First-principles data

- antiperovskite Lu3InN in Pm-3m: GGA-PBE E_form -1.0 eV atom⁻¹
- TlInI₂ in P4/mmm: MACE-MPA-0 (machine-learned potential) E_form -0.7 eV atom⁻¹
- ZrTiWN3 in P3m1: MACE-MPA-0 (machine-learned potential) E_form -1.2 eV atom⁻¹
- zinc blende CrP: GGA-PBEsol E_form 0.1 eV atom⁻¹; vs observed: CrP (Pnma): formation enthalpy -124.2 kJ/mol, or -0.6434 eV/atom (298.15 K, chemical vapour transport equilibria)
- o-HfO₂ in Pca2₁: GGA-PBEsol (remark: doubtful: it includes the strain energy of another functional's geometry) E_form -3.7 eV atom⁻¹; vs observed: HfO2 (phase not stated): formation enthalpy -1114 kJ/mol, or -3.849 eV/atom (298 K)
- ZnSnO₃ in R32: DFT-LDA (remark: doubtful: it includes the strain energy of another functional's geometry) E_form -1.8 eV atom⁻¹
- MnCo₃Pt₂Pd₂ in Pmmm: DFT-LDA (remark: doubtful: it includes the strain energy of another functional's geometry) E_form 0.0 eV atom⁻¹
- wurtzite ZnSe in P63mc: PBE+D4 (remark: doubtful: it includes the strain energy of another functional's geometry) E_form -0.7 eV atom⁻¹; vs observed: ZnSe (F-43m): formation enthalpy -163.18 kJ/mol